Compound	Symmetry	System	Theory	Remark	Result	lab value
TaW3Mo8(001) surface	Immm	9.4 Å slab	WC	-	density of states within about 0.2 eV of the Fermi level 1.003 states/eV per atom	-
SbTeCl	-	neutral point defect Te_Cl in a sheet, 36 atoms per supercell	r2SCAN meta-GGA	doubtful	work function 5.26 eV	-
MoMn2Ga	Fm-3m	-	r2SCAN+SOC	doubtful	magnetic moment 1.37 μB/atom	-
MgRhCoSi	F-43m	neutral point defect Mg_Co, 32 atoms per supercell	r2SCAN meta-GGA	-	density of states within about 0.4 eV of the Fermi level 0.401 states/eV per atom	-
Ti5VC3N3	Pm	-	HSE06 hybrid DFT	-	density of states within about 0.4 eV of the Fermi level 0.293 states/eV per atom	-
FePd9Ag2	P4/mmm	neutral point defect Va_Ag, 24 atoms per supercell	DFT (PBEsol)	-	density of states within about 0.4 eV of the Fermi level 1.021 states/eV per atom; spin polarisation near the Fermi level -17.62 %; net spin moment of the cell 9.569 μB; largest spin moment on one atom 3.361 μB	-
CaMgY2(110) surface	P4/mmm	5.3 Å slab	DFT (PBEsol)	-	work function 3.12 eV	-
Zr6IrSb2	P31m	neutral Sb-on-Zr antisite (14-fold site), 27-atom cell	r2SCAN meta-GGA	-	density of states within about 0.4 eV of the Fermi level 0.673 states/eV per atom	-
IrAg2Zn5	C2/m	neutral Ag-on-Ir antisite, 32-atom cell, from the pure elements	HSE06 hybrid DFT	doubtful: it includes the strain energy of another functional's geometry	formation energy 1.14 eV	-
Mg2ZnO3(110) surface	Cmc21	9.8 Å slab	HSE06 hybrid DFT	-	ionization potential 6.91 eV	-
Ti3S4Se2	P3m1	neutral point defect Va_S (site 1 of 4), 36 atoms per supercell	optB88-vdW	-	density of states within about 0.4 eV of the Fermi level 0.470 states/eV per atom	-
Ba2CN2Br2	C2/m	-	HSE06 hybrid DFT	-	calculated widest gap near the Fermi level 4.977 eV; calculated gap between filled and empty levels 4.977 eV	-
Ti12AgZn3	P4/mmm	-	MS0	-	density of states within about 0.4 eV of the Fermi level 1.210 states/eV per atom	-
MgPt2In(100) surface	I4/mmm	4.2 Å slab	r2SCAN+rVV10	-	surface energy 1.51 J/m2	-
MoPt6Ni5	Cmmm	neutral point defect Va_Pt (next to 2 Mo, 6 Ni and 4 Pt), 36 atoms per supercell	DFT (PBEsol)	-	density of states within about 0.4 eV of the Fermi level 1.208 states/eV per atom; spin polarisation near the Fermi level -20.85 %; net spin moment of the cell 6.431 μB; largest spin moment on one atom 0.545 μB	-
Ba2HgS3	Pnma	neutral S vacancy (site 3 of 3), 48-atom cell, from the pure elements	DFT (PBEsol)	-	formation energy 1.73 eV	-
Cd5HgSeTe5	P3m1	neutral point defect Va_Cd (site 4 of 5), 36-atom cell, μ_i = μ_i(pure element)	MACE-MPA-0 (machine-learned potential)	-	formation energy 1.66 eV	-
HfTi2Se	-	(110)-cut slab, thickness ≈ 10 Å, indices referred to the ordered cell, Mn substituted for the outermost Ti	DFT (PBEsol)	-	density of states within about 0.2 eV of the Fermi level 0.912 states/eV per atom; spin polarisation near the Fermi level -3.60 %; largest spin moment on one atom 3.121 μB	-
Ca5Au2(001) surface	C2/c	3.8 Å slab	DFT (PBEsol)	-	density of states within about 0.2 eV of the Fermi level 0.543 states/eV per atom	-
chromium pentafluoride	Pbcm	-	r2SCAN+rVV10	doubtful	lattice constant a 7.482 Å; lattice constant b 7.499 Å	a = 7.829, b = 7.534, c = 5.518 Å (on the paper's own axes)
La2Rh(11-20) surface	R-3m	4.2 Å slab	HSE06 hybrid DFT	-	calculated band gap 0.00 eV	-
Ta3W2Mo2(100) surface	P-1	8.1 Å slab	TM	-	density of states within about 0.2 eV of the Fermi level 0.811 states/eV per atom	-
Li4Sr3Ge2N6	C2/m	neutral point defect Va_Ge, 45 atoms per supercell	DFT (PBEsol)	doubtful: the moment doesn't fit the electron count, so bands are partly filled on this k-mesh	calculated widest gap near the Fermi level 1.635 eV; calculated gap between filled and empty levels 0.000 eV	-
ScAlInGaO6	R3	-	DFT (PBEsol)	-	static dielectric constant 15.1	-